First-principles data

crystal, symmetry, system, functional, remark, result, measured
AgGaGeS₃Se, "P1, triclinic", -, PET-OMat-S+D3(BJ) (machine-learned potential), -, lowest optical phonon at the zone centre (negative if imaginary) 51.44 cm⁻¹, -
Au₂Pt, "C2/m, monoclinic", -, vdW-DF3-opt1, -, volume 16.5 Å³/atom, -
Al₄Nb, "R3̄m, rhombohedral", -, optB88-vdW, -, lowest optical phonon at the zone centre (negative if imaginary) 82.73 cm⁻¹, -
CuInZr, "P6₃mc, hexagonal", -, DFT-LDA, -, energy of formation -0.32 eV/atom, -
SiC2O4, C2/c, -, rVV10, -, shear modulus (Hill average) 6.68 GPa; Young's modulus (Hill average) 17.61 GPa; Poisson's ratio (Hill average) 0.318, -
AuC₂PV₄, "P6̄m2, hexagonal", -, PET-OMat-S (machine-learned potential), -, shear modulus (Hill average) 89.33 GPa; Young's modulus (Hill average) 231.3 GPa; elastic constant C11 306.4 GPa; elastic constant C12 103.0 GPa; elastic constant C13 145.2 GPa; elastic constant C33 294.9 GPa, -
InIr₂Mg, "Fm3̄m, cubic", -, r2SCAN+rVV10, -, volume 15.6 Å³/atom, -
PtRh, "Pmmn, orthorhombic", -, rMS-RPBEl, -, density of states within about 0.2 eV of the Fermi level 1.562 states/eV per atom; mean Fermi velocity 3.511 10⁵ m/s, -
AsB₃Bi₃In, "Amm2, orthorhombic", -, GGA-PBEsol, -, lowest optical phonon at the zone centre (negative if imaginary) 42.28 cm⁻¹, -
AlB₆N₄P₃, "R3m, rhombohedral", (0001)-plane biaxial strain: +1.5%, MACE-MPA-0 (machine-learned potential), without LO-TO splitting, top optical phonon 1062 cm-1, -
B₂Co₃Y, "P6/mmm, hexagonal", 15 GPa, HSE, -, calculated band gap 0.00 eV, "B2Co3Y (P6/mmm) at ambient pressure: band gap = 0 eV (a metal, no gap)"
LaSe₂Tl, "P6₃/mmc, hexagonal", -, MN15-L, -, hole mass (harmonic mean over directions) 0.386 m_e, -
As₂BaZn₂, "P4/mmm, tetragonal", -, rSCAN, doubtful, density of states within about 0.2 eV of the Fermi level 0.251 states/eV per atom, -
AlAsC₂Zr₄, "P6̄m2, hexagonal", -, GGA-PBEsol, -, lowest optical phonon at the zone centre (negative if imaginary) 84.10 cm⁻¹; resistivity from phonons at 300 K (in the basal plane) 28.91 μΩ cm; resistivity from phonons at 300 K (along c) 75.57 μΩ cm; electron-phonon coupling constant λ 0.460; electrons' mean free path at 300 K 4.672 nm, -
AlCaOY₂, "P4/mmm, tetragonal", -, HSE12s, -, calculated band gap 0.00 eV, -
NPdTi₂, "P6₃/mmc, hexagonal", -, GGA-PBEsol, -, density of states within about 0.2 eV of the Fermi level 0.784 states/eV per atom; shear modulus (Hill average) 74.55 GPa; Young's modulus (Hill average) 199.4 GPa; elastic constant C11 321.8 GPa; elastic constant C12 160.8 GPa; elastic constant C13 123.9 GPa, -
AlBiS₆Sb₂, "R3m, rhombohedral", -, r2SCAN+D3(BJ), -, volume 23.1 Å³/atom, -
HgLiMgP, "F4̄3m, cubic", -, SCAN+rVV10, -, mean electron mass 0.14 m_e, -
Rb2TeBr4I2, C2/m, -, DFT-LDA, -, hole mass (harmonic mean over directions) 1.375 m_e, -
kesterite Cu₂GeTe₄Zn, -, -, r²SCAN, -, lowest optical phonon at the zone centre (negative if imaginary) 56.46 cm⁻¹, -
O₆Ta₃Zr, "R3̄, rhombohedral", -, HSE, -, calculated band gap 1.97 eV, -
pyrite-type stannic oxide, "Pa3̄, cubic", uniaxial strain ∥ [111]: +1%, r²SCAN, -, volume 11.1 Å³/atom, unstrained SnO2 (P42/mnm): volume = 11.92 Å³/atom (diffraction)
SrNiZn2, R3m, -, r²SCAN, -, density 5.516 g/cm³; mean distance to the nearest neighbour 2.600 Å; lattice constant a 4.238 Å; lattice constant c 16.09 Å; mean distance from the Zn site to its 6 nearest neighbours 2.501 Å, -
rhombohedral perovskite lanthanum aluminum oxide, -, -, r²SCAN, -, volume 10.9 Å³/atom, volume = 11.05 Å³/atom (diffraction)
Al₂SeTe₃Zn, "P1, triclinic", uniaxial strain ∥ [001]: -0.75%, r2SCAN+SOC, -, "energy relative to the unstrained cell 0.303 meV/atom; uniaxial stress, positive in tension -0.441 GPa", -
CsRb₃Te₂, "P4̄m2, tetragonal", -, B3PW91, -, volume 55.2 Å³/atom, -
LaIn2, Fd-3m, -, optB88-vdW, -, density of states within about 0.2 eV of the Fermi level 0.657 states/eV per atom, -
BiO₂Sc₂, "I4/mmm, tetragonal", -, GGA-PBEsol, -, elastic constant C33 130.7 GPa; elastic constant C44 20.20 GPa; Poisson's ratio (Hill average) 0.305; longitudinal speed of sound in a polycrystal 4.533 km/s; transverse speed of sound in a polycrystal 2.399 km/s; elastic Debye temperature 312.1 K, -
Al₄As₂GaP₃, "R3m, rhombohedral", -, HSE, -, calculated band gap 1.73 eV, -
MgSe₂Zn, "P4̄m2, tetragonal", (001)-plane biaxial strain: +0.75%, r²SCAN, -, calculated band gap 2.38 eV, -
cubic CaZrF6, Fm-3m, "+2.4% biaxial strain in the (001) plane, other dimensions held", r²SCAN, without LO-TO splitting, top optical phonon 600 cm-1, "unstrained CaZrF6 (Fm-3m): highest zone-centre phonon = 637 cm⁻¹ (powder, 295 K, micro-Raman)"
Ba₂H₄Pt, "I4/mmm, tetragonal", -, LAK, doubtful, hole mass (harmonic mean over directions) 1.192 m_e, -